SrPbSe$_{2}$ (space group R-3m, no. 166)
functional: PBE
formation energy from the elements: -1.30 eV atom⁻¹

NaTl-type LiCd
functional: r2SCAN
V/N: 18.6 Å³/atom

SnReTe$_{4}$ (space group P3m1, no. 156)
functional: rev-vdW-DF2
mass density: 7.956 g/cc
average nearest-neighbor distance: 2.840 Å
unit-cell edge length a: 3.975 Å
unit cell dimension c: 12.44 Å
average nearest-neighbor distance at the 3-coordinate Te site: 2.844 Å

ordered Cs$_{0.6}$Rb$_{0.4}$Cl (space group P4/mmm, no. 123)
functional: HSE06@PBE
calculated direct band gap: 6.195 eV

TiOsTe (space group F-43m, no. 216)
functional: PBE
remark: doubtful
hole conductivity effective mass (directional harmonic mean): 0.355 m_e

ordered Ta$_{0.75}$Nb$_{0.25}$C (space group Cmmm, no. 65), ε_[001] = -1.5%, uniaxial
functional: PET-OMat-S (machine-learned potential)
V/N: 11.2 Å³/atom

MoZr$_{2}$C$_{2}$N (space group P3m1, no. 156)
functional: PET-OMAD-S (machine-learned potential)
V/N: 11.5 Å³/atom

Ga3P2As (space group P3m1), +0.8% biaxial strain in the (0001) plane
functional: LDA+SOC
effective mass of electrons: 0.08 m_e

Ga2TiO5 (space group C2/c), +1.6% uniaxial strain along [010], other dimensions held
functional: optB88-vdW
calculated direct band gap: 2.353 eV

MgPbO$_{2}$ (space group P4/nmm, no. 129)
functional: r2SCAN
effective mass of electrons: 0.42 m_e

platinum (space group Fm-3m, no. 225)
functional: SCAN
electronic DOS in a window of about ±0.2 eV centered on the Fermi energy: 1.619 states/eV per atom
average Fermi velocity: 4.678 10⁵ m/s
G$_{VRH}$: 40.28 GPa
VRH-averaged elastic modulus E: 115.6 GPa
c$_{11}$: 349.3 GPa
c$_{12}$: 268.1 GPa
observed: shear modulus 62 GPa, Young's modulus 168 GPa (293 K), C11 346.7 GPa (single crystal, 300 K), C12 251 GPa (fcc)

TiSiC2 (space group P3m1), -1.2% biaxial strain in the (0001) plane
functional: GLLB-SC
hole conductivity effective mass (directional harmonic mean): 1.257 m_e

NdLaTe$_{6}$, two-dimensional crystal
functional: LDA
magnetic moment per atom: 0.42 μB/atom

Ga2B3N4As (space group Imm2)
functional: PBEsol
calculated E$_{g}$: 0.32 eV

CsKHfF6 (space group P3m1), +1.2% biaxial strain in the (0001) plane
functional: LDA
calculated E$_{g}$: 6.94 eV

W$_{2}$Mo (space group Fmmm, no. 69), ε_[100] = +3%, uniaxial
functional: PBE
maximum first-shell W–neighbour separation r$_{max}$: 2.768 Å
average transverse strain: -0.829 %

In$_{3}$GaSe$_{2}$S$_{2}$ (space group R3m, no. 160), (0001) plane strained biaxially by -1.5%, remaining dimensions unchanged
functional: LDA
calculated direct band gap: 0.670 eV

ordered Zn$_{0.75}$Hg$_{0.25}$Se (space group R3m, no. 160)
functional: PBEsol
mass density: 6.178 g/cc
average nearest-neighbor distance: 2.464 Å
unit-cell edge length a: 4.064 Å
unit cell dimension c: 40.18 Å
average nearest-neighbor distance at the 4-coordinate Zn site: 2.462 Å

polar orthorhombic zirconia, biaxial ε$_{∥}$ = +2%, (100) plane
functional: PET-MAD-S 1.6+D3(BJ) (machine-learned potential)
strain energy E$_{s}$: 11.75 meV per atom
mean in-plane stress (negative in compression): 8.406 GPa

CdS (space group F-43m), on the lattice of CdSe
functional: PBEsol
remark: without LO-TO splitting
maximum zone-center phonon frequency (no LO-TO splitting): 180 1/cm
observed: CdS (F-43m): highest zone-centre phonon 246 cm⁻¹ (film, 4.1 nm, 100 K, in situ resonant Raman)

CsInSe (space group Cmcm, no. 63)
functional: MACE-MPA-0 (machine-learned potential)
remark: without LO-TO splitting
maximum zone-center phonon frequency (no LO-TO splitting): 151 1/cm

HfTaNb$_{2}$N$_{4}$ (space group C2/m, no. 12)
functional: PBE
min. N–1NN distance: 2.161 Å
maximum first-shell N–neighbour separation r$_{max}$: 2.382 Å

Sn2SiGeO8 (space group Pmmm), +2% biaxial strain in the (001) plane
functional: rigid-ion Morse (force field)
strain energy E$_{s}$: 14.21 meV per atom
mean in-plane stress (negative in compression): 10.51 GPa

AlSc2N3 (space group C2/m), C2/m order with 50% unlike pairs
functional: r2SCAN
V/N: 10.5 Å³/atom

La$_{3}$Al$_{5}$CrO$_{14}$ (space group C2, no. 5)
functional: r2SCAN
magnetic moment per atom: 0.09 μB/atom

WTe2, sheet
functional: PBE
average nearest-neighbor distance: 2.754 Å
thickness t measured between outermost atomic centres: 3.730 Å
unit-cell edge length a: 3.509 Å
average nearest-neighbor distance at the 6-coordinate W site: 2.754 Å

CrZnSSe (space group Cm, no. 8)
functional: LDA
remark: not the ground state
magnetic moment per atom: 0.00 μB/atom

Au4CoAgSn6 (space group P3m1)
functional: PBE
electronic DOS in a window of about ±0.4 eV centered on the Fermi energy: 0.444 states/eV per atom

ordered W$_{0.5}$Mo$_{0.5}$Se$_{2}$, two-dimensional crystal, under an in-plane biaxial strain of -2%
functional: HSE06
calculated direct band gap: 2.057 eV

ordered GeS$_{0.25}$Se$_{0.75}$ (space group Pm, no. 6), (001) plane strained biaxially by -2.4%, remaining dimensions unchanged
functional: rev-vdW-DF2
average nearest-neighbor distance: 2.529 Å
min. S–1NN distance: 2.441 Å
maximum first-shell S–neighbour separation r$_{max}$: 2.481 Å

manganese selenide (space group P6$_{3}$/mmc, no. 194), ε_[0001] = +1%, uniaxial
functional: PBEsol
V/N: 17.8 Å³/atom
observed: unstrained MnSe (P63mc): volume 24.70 Å³/atom (diffraction)

In₈TeSSe₆ (space group #160)
functional: PET-OMat-S+D3(BJ) (machine-learned potential)
K$_{0}$: 27 GPa